First-principles data

ordered CdS0.25Se0.25Te0.5 in No. 156, ε_biax = -0.75% in the (0001) plane | WC | volume: 29.9 Å³ per atom
rutile-type ZrO2 in P42/mnm | r2SCAN | volume: 12.9 Å³ per atom [observed: ZrO2 (P21/c): volume = 11.72 Å³/atom (diffraction)]
C4MoNbZr2 in No. 160 | optB88-vdW | volume: 11.9 Å³ per atom
O5TaV in No. 11, ε_biax = +1.5% in the (010) plane | r2SCAN | volume: 13.2 Å³ per atom [observed: unstrained O5TaV (Pnma): volume = 16.19 Å³/atom (diffraction)]
MgI2 in R-3m | revPBE+D3 | volume: 34.8 Å³ per atom [observed: MgI2 (P-3m1): volume = 34.18 Å³/atom (150 K, diffraction)]
cubic PTO in No. 221 | PBE | volume: 12.5 Å³ per atom [observed: PbTiO3 (P4mm): volume = 12.62 Å³/atom (298 K, diffraction)]
ordered Ga0.5Al0.5P in No. 8 | PET-MAD-S 1.6 (machine-learned potential) | volume: 20.4 Å³ per atom
BiO6Sr2Ta in No. 148, ε_biax = +1% in the (0001) plane | PBEsol | volume: 14.9 Å³ per atom
AgGaSSe in No. 6 | PBE+D3(BJ) | volume: 18.9 Å³ per atom
ordered In0.8Ga0.2P0.6Sb0.4 in No. 160, ε_biax = -1.5% in the (11-20) plane | SevenNet-0 (machine-learned potential) | volume: 28.6 Å³ per atom
AgMo2Pt in No. 25, -1% uniaxial deformation along [001] | PET-OMAD-S (machine-learned potential) | volume: 15.2 Å³ per atom
Mg2ZnO3 in I4/mmm, +1.6% biaxial strain in the (001) plane | rigid-ion Morse (force field) | volume: 9.6 Å³ per atom